* Na<sub>2</sub>Ga<sub>2</sub>GeS<sub>6</sub> in Fdd2: rVV10 cell length a 12.727 Å, cell parameter along the b axis 22.829 Å, length of lattice vector c 7.230 Å; vs lab value: a = 12.405, b = 22.73, c = 7.274 Å (single crystal, 293 K, single-crystal X-ray diffraction, on the paper's own axes)
* monazite EuPO<sub>4</sub>: revPBE+D3 cell length a 6.409 Å, cell parameter along the b axis 6.947 Å, length of lattice vector c 8.106 Å, lattice angle β 126.37 °; vs lab value: b = 6.862 Å (diffraction, on the paper's own axes)
* CsErZnTe<sub>3</sub> in Cmcm: LAK cell length a 4.468 Å, cell parameter along the b axis 17.195 Å, length of lattice vector c 11.803 Å; vs lab value: a = 4.36, b = 16.706, c = 11.534 Å (153 K, diffraction, on the paper's own axes)
* CsCl-type YRh: revTPSS cell length a 3.398 Å; vs lab value: a = 3.407 Å (diffraction)
* β-K<sub>3</sub>AlF<sub>6</sub> in I4/m: rVV10 cell length a 13.305 Å, length of lattice vector c 8.618 Å
* Bi<sub>2</sub>Hg<sub>3</sub>S<sub>2</sub>Cl<sub>8</sub> in C2/m: DFT-PBE cell length a 13.227 Å, cell parameter along the b axis 7.586 Å, length of lattice vector c 9.584 Å, lattice angle β 116.95 °; vs lab value: a = 12.938, b = 7.383, c = 9.261 Å (on the paper's own axes)
* Cr in Im-3m: BLYP cell length a 2.903 Å; vs lab value: a = 2.88 Å (bcc, 298 K)
* cubic La<sub>2</sub>O<sub>3</sub> in Ia-3: B3LYP cell length a 11.462 Å; vs lab value: a = 11.414 Å (cubic, X-ray powder diffraction)
* cubic Hf3N4 in I-43d: revPBE cell length a 6.772 Å; vs lab value: a = 6.701 Å (powder X-ray diffraction)
* SrAuSi3 in I4mm: vdW-DF2 cell length a 4.599 Å, length of lattice vector c 10.231 Å; vs lab value: a = 4.409, c = 9.947 Å
* DyCuGe in P6<sub>3</sub>mc: MS2 cell length a 4.208 Å, length of lattice vector c 7.078 Å; vs lab value: a = 4.231, c = 7.179 Å (polycrystal, 300 K, powder XRD)
* CsCl-type RuGa: DFT (LDA) cell length a 2.966 Å; vs lab value: a = 3.01 Å (CsCl type)
* Hf<sub>2</sub>Au in I4/mmm: r2SCAN+D4 cell length a 3.223 Å, length of lattice vector c 11.658 Å; vs lab value: a = 3.231, c = 11.606 Å (diffraction)
* tetragonal Fe<sub>2</sub>B in I4/mcm: HSEsol cell length a 5.083 Å, length of lattice vector c 4.254 Å; vs lab value: a = 5.11 Å (tetragonal)
* thiospinel CuRh<sub>2</sub>S<sub>4</sub>: revPBE cell length a 9.932 Å; vs lab value: a = 9.79 Å (spinel)
* LiF in Fm-3m: r2SCAN0 cell length a 3.957 Å; vs lab value: a = 4.02 Å